First-principles data

Crystal  Symmetry  Case  expt.  Theory  Remark  Ionization energy [eV]
BeMgO2(11-20)  P3m1  9.1-Å-thick slab  -  PBEsol  -  5.43
Sc2Ge2S5  P-3m1  two-dimensional structure, 1L  -  rev-vdW-DF2  -  6.25
orthorhombic SnSe  Pnma  two-dimensional structure, 1L  SnSe (orthorhombic (GeS-type, Pnma)): ionisation energy 4.92 eV ((100) face, XPS secondary cut-off)  rev-vdW-DF2  -  4.50
AlB3N2P2(010)  Cm  7.6-Å-thick slab  -  rSCAN  -  5.04
HfSSe  P3m1  two-dimensional structure, 3-layer  -  HSE06@PBE  -  6.15
wurtzite MgO(10-10)  P6_3mc  14.3-Å-thick slab  MgO (Fm-3m): ionisation energy 9.1 eV (UPS)  HSE06  -  6.55
TiSiC2(11-20)  P3m1  9.7-Å-thick slab  -  MS2  -  4.31
LiC(010)  Immm  16.9-Å-thick slab  -  HSE06@PBE  -  7.18
pyrite-type ZnSe2(110)  -  9.0-Å-thick slab  -  PBE  -  5.22
Li3PS4(100)  I-42m  5.5-Å-thick slab  -  PW91  -  5.73
Ba3ZnP2S(110)  P4/mmm  16.5-Å-thick slab  -  PBEsol  -  2.82
stishovite (SiO2)  P42/mnm  (001) surface, 4.0 Å film  SiO2 (amorphous): ionisation energy 9.4 eV  PBE+D3(BJ)  -  7.01
CdZnS2(11-20)  R3m  8.0-Å-thick slab  -  HSE03  -  6.59
InGaSSe  P3m1  sheet, 1 layer  -  PBE+D3(BJ)  -  5.86
chalcopyrite ZnGeP2  I-42d  (110) surface, 5.8 Å film  -  PBE  -  5.41
In2WO6  P42/mnm  (001) surface, 14.5 Å film  -  r2SCAN  -  5.00
alpha-quartz GeO2(0001)  P3_221  9.5-Å-thick slab  -  optB88-vdW  -  8.42
Y2Hf2O7  C2/m  (010) surface, 14.1 Å film  -  r2SCAN  -  5.82
Ca4Bi2O  I4/mmm  (100) surface, 4.7 Å film  -  PBEsol  -  3.29
BP  P6_3/mmc  two-dimensional structure, 3-layer  -  HSE06  -  5.47
GeTe  -  slab cut parallel to the (11-20) plane, roughly 13 angstroms thick  -  LDA  -  5.06
zincblende CdS(110)  -  8.4-Å-thick slab  CdS (phase not stated): ionisation energy 6.7 eV (single crystal, (110) face, 1x1 surface)  LDA  -  6.08
zincblende SiGe(110)  -  7.9 Å layer with hydrogen surface passivation  -  HSE06  -  5.04
Ga3PAs2(11-20)  P3m1  7.9-Å-thick slab  -  PBEsol  -  5.09
CuGaSTe(11-20)  R3m  4.0-Å-thick slab  -  PBE+D3(BJ)  -  5.34
SnPbSTe  R3m  (11-20) surface, 8.8 Å film  -  PBE  -  4.56
SnPtSe4  C2/m  two-dimensional structure, 2-layer  -  PBE+D3(BJ)  -  5.33
3R-MoSe2  -  two-dimensional structure, 4-layer  -  PBE+D3(BJ)  doubtful  4.98
Ga5AlN6(10-10)  P31m  9.5-Å-thick slab  -  HSE06@PBE  -  6.74
ZnSe  -  slab cut parallel to the (110) plane, thickness ~12 Å, Te replacing the outermost Se atoms  -  HSE06  -  5.67
4H-Ge(0001)  -  6.6 Å layer with hydrogen surface passivation  -  PBEsol  -  4.59
monoclinic InSe  -  two-dimensional structure, 1L  -  LDA  -  5.60